According to r2SCAN+rVV10, Be3P4 [C2221] has a cell volume per atom of 15.5 A^3/atom.
According to r²SCAN, NaMg2 [Fd-3m] has a magnetic moment per atom of 0.00 μB/atom.
At the r2SCAN+rVV10 level, BaFe2GeSe6 [P4212] shows a magnetic moment per atom of 0.00 μB/atom.
At the r²SCAN level, CaB2H8 [Fddd, no. 70] shows a magnetic moment per atom of 0.00 μB/atom.
According to r2SCAN with spin-orbit coupling, self-consistent, Rh2CoSb [I4/mmm, no. 139] has a MAE per unit volume K in r2SCAN with self-consistent spin-orbit coupling of 0.91 MJ/m³ and a self-consistent r2SCAN magnetic anisotropy energy per magnetic atom of 0.331 meV.
At the PBEsol level, Pa2SiC2 [I4/mmm, no. 139] shows a cell volume per atom of 15.0 A^3/atom.
According to r²SCAN, CaMgPb [P4/nmm, no. 129] has an E_f of -0.56 eV atom⁻¹.
According to PBEsol, TaV2Mo2C3 [I4/mmm] has an E_f of -0.37 eV atom⁻¹.
At the r²SCAN level, FeB2 [Pmmn, no. 59] shows a shear modulus μ of 170 GPa and a Young's modulus of elasticity of 424 GPa.
According to r2SCAN+rVV10, ordered AlSb0.8P0.2 [I-4, no. 82] has a ρ of 3.99 g/cm³, a decomposition energy (negative if stable) of 21 meV per atom and a cohesive energy of the solid of 3.66 eV atom⁻¹.
At the r2SCAN+U+rVV10 level, Rb2VI4Cl2 [C2/m, no. 12] (remark: the magnetic order is undecided) shows a magnetic moment per atom of 0.00 μB/atom.
According to r2SCAN+rVV10, Cs2Rb2HgS2 [R-3m, no. 166] has a cell volume per atom of 36.8 A^3/atom.
At the r²SCAN level, Sr4Mo3O10 [I4/mmm] shows an E_f of -2.68 eV atom⁻¹.
At the r2SCAN+rVV10 level, CuTi2SbO6 [Amm2, no. 38] shows a magnetic moment per atom of 0.06 μB/atom.
According to r²SCAN, Os2Si [Cmcm] has a magnetic moment per atom of 0.00 μB/atom.
At the HSE06 level, Mg5VO6 [P-3m1, no. 164] shows a calculated smallest valence-to-conduction band separation at the same k-point of 3.43 eV.
At the r²SCAN level, SrMo2O4 [P4/mbm, no. 127] shows a ρ of 6.60 g/cm³, a decomposition energy (negative if stable) of 63 meV per atom, a cohesive energy of the solid of 5.80 eV atom⁻¹ and a total density of states (TDOS) at EF of 0.28 per eV per atom.
According to r²SCAN, Cr2Cu5Ga3 [P21/m] has a largest local moment of 2.79 Bohr magnetons, a Js of 0.03 T, a magnitude of the spin polarization at the Fermi level of 1 % and a min(E_non-FM) − EFM of -278 meV per magnetic atom.
According to r²SCAN, MgCo3Zn2 [P4/mmm, no. 123] has an E_f of 0.00 eV atom⁻¹.
At the r²SCAN level, V3Mn2Si3 [P63/mcm] shows a cell volume per atom of 12.5 A^3/atom.
According to r2SCAN+rVV10, FeOCl-type ZrNI has a ρ of 5.30 g/cm³, a decomposition energy (negative if stable) of -130 meV per atom and a cohesive energy of the solid of 5.74 eV atom⁻¹. Experimentally, it has a density of 5.31 g/cm³ (FeOCl type, X-ray density, X-ray powder diffraction).
At the r²SCAN level, elpasolite Rb2NaAlF6 [Fm-3m, no. 225] shows a cell volume per atom of 14.2 A^3/atom.
At the r2SCAN+rVV10 level, CoScVS4 [Cm, no. 8] shows a cell volume per atom of 17.3 A^3/atom.
At the r2SCAN+rVV10 level, the Ti2MnNiGe2(011) surface [Pmn21, no. 31] shows a surface energy σ of 2.20 J/m².
At the r²SCAN level, MgCoC [P4/nmm, no. 129] shows a cell volume per atom of 12.2 A^3/atom.
According to r²SCAN, NbFe2Rh3 [C2/m, no. 12] has a calculated band gap Eg of 0.00 eV.
At the r²SCAN level, Ca2CuFeO3S [P4/nmm] shows a largest local moment of 3.59 Bohr magnetons, a Js of 0.00 T and a min(E_non-FM) − EFM of -283 meV per magnetic atom. When Ca2CuFeO3S (P-42m) is measured, the ordered moment is 3.78 μB (for Fe, 8 K, neutron powder diffraction).
According to r2SCAN+rVV10, La2MgTe4 [Fd-3m, no. 227] has a ρ of 5.00 g/cm³ and a cohesive energy of the solid of 4.43 eV atom⁻¹.
At the PBEsol level, B1 AlN shows a shear modulus μ of 228 GPa and a Young's modulus of elasticity of 530 GPa. Experimentally, AlN (P63mc) has a shear modulus of 127 GPa (ceramic, hot pressed, 1% porosity) and a Young's modulus of 340 GPa (ceramic, 98% AlN).
At the r2SCAN+U level, Li3MnAl2NbO7 [Pca21, no. 29] shows a ρ of 4.40 g/cm³ and a decomposition energy (negative if stable) of 49 meV per atom.
At the r²SCAN level, the Li2SiO3(10-1) surface [C2/m, no. 12] shows a surface energy σ of 0.84 J/m².
At the r²SCAN level, the CuCr4VS8(310) surface [F-43m, no. 216] (remark: may be polar) shows a surface energy σ of 0.80 J/m².